[HSE06@PBE] rhombohedral Ba2BiTaO6: calculated bandgap = 3.66 eV; vs experiment: Ba2BiTaO6 (R-3): band gap = 3.2 eV (film, 40 nm, optical absorption)
[r2SCAN] Lu2Pb2O7 (Fd-3m, cubic): density = 9.826 g/cm^3, ⟨d_NN⟩ = 2.192 Å, unit-cell parameter a = 10.58 Å, mean distance between the lead site and the 6 closest atoms = 2.154 Å
[LAK] Tl3GaAlSb5 (Imm2): mean density of states in a window of roughly ±0.2 eV centred on E_F = 0.035 states/eV per atom
[RS-DDH] SrCu2GeS4 (I-42m, tetragonal), lattice fixed to that of CaCu2GeS4: photon energy at which the absorption coefficient reaches 10 μm⁻¹ = 3.191 eV, power reflection coefficient at 589 nm = 21.02 %, real refractive index (589 nm) = 2.693, extinction coefficient κ (λ = 589 nm) = 0.000, real refractive index (193 nm) = 2.316, extinction coefficient κ (λ = 193 nm) = 1.270